Calculated properties

formula  space group  case  experimental value  method  result
rhombohedral MgReF6  R-3  -  -  HSE06  calculated minimum direct energy gap 5.74 eV
cubic ordered GaAs0.75P0.25  P-43m  -  GaAs0.75P0.25 (alloy, F-43m): band gap 1.72 eV (film, photoluminescence)  HSE06  calculated minimum direct energy gap 1.67 eV
monoclinic Mg2V3S5  C2/m  -  -  HSE06  calculated minimum direct energy gap 3.24 eV
monoclinic Ga5Ge2  P21/c  -  -  r²SCAN  calculated minimum direct energy gap 0.61 eV
monoclinic bismuth disulfide  C2/m  -  -  HSE06  calculated minimum direct energy gap 1.91 eV
orthorhombic calcium magnesium dioxide  Pmmn  -  -  HSE06  calculated minimum direct energy gap 5.95 eV
orthorhombic Cs4CuGaTe4  Pban  -  -  HSE06  calculated minimum direct energy gap 2.38 eV
Cu2Mn3Te4  I-42m  -  -  HSE06  calculated minimum direct energy gap 1.92 eV; calculated Eg (with SOC) 1.79 eV
tetragonal rubidium niobate  P4mm  -  -  HSE06  calculated minimum direct energy gap 4.07 eV
cubic K4NbB3N6  Im-3m  -  -  HSE06  calculated minimum direct energy gap 1.79 eV
rhombohedral Mg3Si9B36C  R3m  -  -  HSE06  calculated minimum direct energy gap 1.64 eV
orthorhombic GdRuO3  Pnma  -  -  HSE06  calculated minimum direct energy gap 1.78 eV
wurtsalt ZnZrN2  -  -  -  HSE06  calculated minimum direct energy gap 3.94 eV
orthorhombic Ni3PdO4  Cmmm  -  -  r²SCAN  calculated minimum direct energy gap 1.41 eV
monoclinic BNO4  Cc  -  -  HSE06  calculated minimum direct energy gap 3.74 eV
orthorhombic CuCdO2  Pmma  -  -  r²SCAN+U  calculated minimum direct energy gap 1.17 eV
monoclinic Cu2ZrRuO6  P21  -  -  r²SCAN  calculated minimum direct energy gap 0.50 eV
orthorhombic germanium(II) sulfide  Pnma  -  smallest direct gap 1.6 eV (single crystal, room-temperature absorption), band gap 1.56 eV (orthorhombic layered alpha-GeS, 300 K, optical absorption)  r²SCAN  calculated minimum direct energy gap 1.36 eV; calculated Eg (with SOC) 1.35 eV
Mg2IrO4  Pna21  -  -  r²SCAN  calculated minimum direct energy gap 0.56 eV
orthorhombic CuAlSeS  Pna21  -  -  HSE06  calculated minimum direct energy gap 2.82 eV; density 4.12 g cm⁻³; decomposition energy (negative if stable) 8 meV atom⁻¹
triclinic LaTiVO6  P-1  -  -  r²SCAN+rVV10  calculated minimum direct energy gap 3.01 eV
triclinic Ni2WO5  P-1  -  -  r²SCAN+U  calculated minimum direct energy gap 2.39 eV
monoclinic Ru2InSb5  Cc  -  -  r²SCAN+rVV10  calculated minimum direct energy gap 0.26 eV
triclinic LiSi3BO8  P-1  -  -  r²SCAN  calculated minimum direct energy gap 6.61 eV
Cs2HgSnO4  I-4  -  -  HSE06  calculated minimum direct energy gap 2.50 eV; calculated Eg (with SOC) 2.47 eV
BaAg4O3  Ibam  -  -  r²SCAN  calculated minimum direct energy gap 0.96 eV
tetragonal cuprous sulfide  -  no spin  Cu2S (monoclinic low chalcocite, P21/c): smallest direct gap 1.28 eV (nanostructure, film, UV-visible reflectance)  r²SCAN+rVV10  calculated minimum direct energy gap 1.16 eV
trigonal FeSc2TaS6  P-31m  -  -  HSE06+D3  calculated minimum direct energy gap 0.38 eV; density 4.52 g cm⁻³
SrZrO3  R-3  -  -  HSE06  calculated minimum direct energy gap 6.39 eV
triclinic VN2O7  P1  -  -  r²SCAN+U+rVV10  calculated minimum direct energy gap 2.31 eV
LiSiBO4  I-4  -  -  r²SCAN  calculated minimum direct energy gap 7.89 eV
hexagonal BaAgAs  P63/mmc  -  -  HSEsol  calculated minimum direct energy gap 0.67 eV; calculated Eg (with SOC) 0.60 eV; density 6.60 g cm⁻³; decomposition energy (negative if stable) -100 meV atom⁻¹